| compound | space group | system | functional | remark | result | lab value |
|---|---|---|---|---|---|---|
| Mo<sub>3</sub>Se<sub>5</sub>Te | #8 | 2D form, 1L nanosheet | PET-OMAD-S+D3(BJ) (machine-learned potential) | - | cleavage energy 0.89 J/m² | - |
| Hf2SSe2Te | Pm | sheet, 3 layers | PBE+D3(BJ) | doubtful | density of states within about 0.2 eV of the Fermi level 0.101 states/eV per atom | - |
| rhombohedral lanthanum gallium oxide | - | (11-20) face, 11.2-Å-thick slab | revPBE+D3(BJ) | - | calculated band gap 2.60 eV | bulk LaGaO3 (Pnma): band gap 4.4 eV |
| GaAlN2 | P3m1 | - | PET-OMat-S (machine-learned potential) | - | volume 11.2 Å³ per atom | - |